Calculated properties

formula & space group & system & method & result & experiment \\
\hline
zircon-type scandium vanadate & - & - & HSE06 & calculated band gap 4.17 eV & optical gap 3.49 eV (77 K, lowest band of the luminescence excitation spectrum) \\
matlockite lead chlorofluoride & - & - & DD-RSH-CAM with spin-orbit coupling & calculated band gap 5.10 eV & band gap 5.2 eV (single crystal, reflection spectroscopy) \\
β-zirconium nitride iodide & - & - & vdW-DF3-opt2 & exfoliation energy 17.7 meV/Å² & - \\
Cs2BeTiO4 & F-43m & - & DD-r2SCANH with spin-orbit coupling & calculated band gap 7.47 eV & - \\
strontium fluoroberyllate (SrBeF4) & I4_1/amd & - & r2SCAN & density 3.48 g/cm³; energy above competing phases 28 meV/atom; cohesive energy 5.42 eV/atom & - \\
Al4Ca & Imma & - & r2SCAN & volume 19.8 Å³/atom & - \\
C15b LaMgNi4 & - & H interstitial defect & r2SCAN & binding energy of one added H atom 0.43 eV; volume that one added H atom takes up 4.4 Å³; change of the cell's net moment with one H atom added -0.71 μB & - \\
CsCl-type OsZr & - & (211) face & PBE & work function 3.50 eV & - \\
SC16 copper(I) chloride & - & - & HSE06 & calculated band gap 2.18 eV & CuCl (F-43m): band gap 3.35 eV (bulk) \\
Os3Au-covered osmium (0001) strained by −1.5% and held at 25 °C under 10000 Pa & - & - & RPBE & lowest exchange energy with the second layer 2.37 eV; barrier of O + H 1.65 eV; barrier of OH + H 0.93 eV & - \\
Si: silicon with 3 B added and 2 Si removed, in charge state −1, structure 8c7cc3 & - & - & r2SCAN & energy from the start -0.88 eV & - \\
Si-doped Ge(001) with +0.5% applied strain in I ambient (Δμ_I = −0.4 eV) & - & - & VASP (PBE) & surface energy 0.712 J/m²; distance to a phase boundary 0.040 eV; segregation energy -0.0998 eV & - \\
AsSi2TeZr2 & I4/mmm & (001) face & r2SCAN & surface energy 0.07 J/m2 & - \\
AlLiPtTi & F-43m & - & r2SCAN+rVV10 & volume 14.2 Å³/atom & - \\
epsilon-ZrH2 & I4/mmm & (213) surface & r2SCAN+rVV10 & surface energy 1.80 J/m2 & - \\
Na2ZrF6 & Pmn21 & - & r2SCAN & volume 12.9 Å³/atom & Na2ZrF6 (P21/c): volume 13.34 Å³/atom (diffraction) \\
CsGePt2 & R-3m & (0001) face, alt. termination & PBE & surface energy 0.51 J/m2 & - \\
InLu & P4/mmm & - & PBE & net magnetic moment 0.00 μB/atom & - \\
Mg2Au & Pnma & (101) surface & r2SCAN & work function 3.77 eV & - \\
Ca3Li3P2Zn2 & R3m & - & PBE & density 2.71 g/cm³; energy above competing phases 61 meV/atom; cohesive energy 2.64 eV/atom; states at Fermi level 0.19 per eV per atom & - \\
0.95 µm of Ga2AsP, doped to 1e15 cm⁻³ & - & - & VASP (mBJ) & breakdown voltage 44.9 V; electrons' ionisation threshold 3.16 eV; electrons' drift velocity at breakdown 0.570 10⁷ cm/s & - \\
Ca2La2O7Sn & P2_1 & - & r2SCAN & formation energy -3.06 eV/atom & - \\
Cu3MgScSe4 & P-43m & - & r2SCAN & volume 21.9 Å³/atom & - \\
Al2GeLi6O8 & P-1 & element: Li, temperature: 600, vacancies: 4 & PET-MAD corrected by r2SCAN, by classical dynamics & log10 of Li's tracer diffusion coefficient (or its upper limit) at 600 K with 4% of its sites empty, in dynamics under a potential corrected by DFT -6.02 cm²/s; log10 of Li's ionic conductivity (or its upper limit) at 600 K with 4% of its sites empty, in dynamics under a potential corrected by DFT -0.61 S/cm; activation energy of Li's diffusion with 4% of its sites empty, in dynamics under a potential corrected by DFT 0.30 eV & - \\
double perovskite O6SbSr2Y & - & - & HSE06 & calculated band gap 5.78 eV & - \\
Zn3In2Se6 & R3 & - & HSE06 & calculated least direct gap 1.89 eV & - \\
Ag on 2-plane MgS on InP(110) & - & - & our DFT code (r2SCAN) & electron barrier 0.644 eV & - \\
AsPdSr2 & Pmmn & - & r2SCAN & net magnetic moment 0.00 μB/atom & - \\
cubic (3C) C drift region of thickness 32 µm and dopant density 2 × 10^15 cm^-3 & - & - & PBE electron-phonon scattering with PBE bands corrected to HSE06, in an energy-diffusion equation & electrons' drift velocity at breakdown 1.79 10⁷ cm/s & - \\
Ga2SnTe4 & I-4 & - & r2SCAN & volume 34.2 Å³/atom & - \\
elpasolite CLLC & Fm-3m & - & r2SCAN+rVV10 & density 3.47 g/cm³; energy above competing phases 14 meV/atom; cohesive energy 4.06 eV/atom & Cs2LiLaCl6 (elpasolite, Fm-3m): density 3.3 g/cm³ (single crystal, Ce-doped) \\
Ir/Ru/Pt(111) under +0.5% strain & - & - & our DFT code (PBE) & d-band centre -2.20 eV; lowest exchange energy with the second layer 0.19 eV; height of OH above the scaling line -0.05 eV; overpotential of oxygen reduction 1.28 V & - \\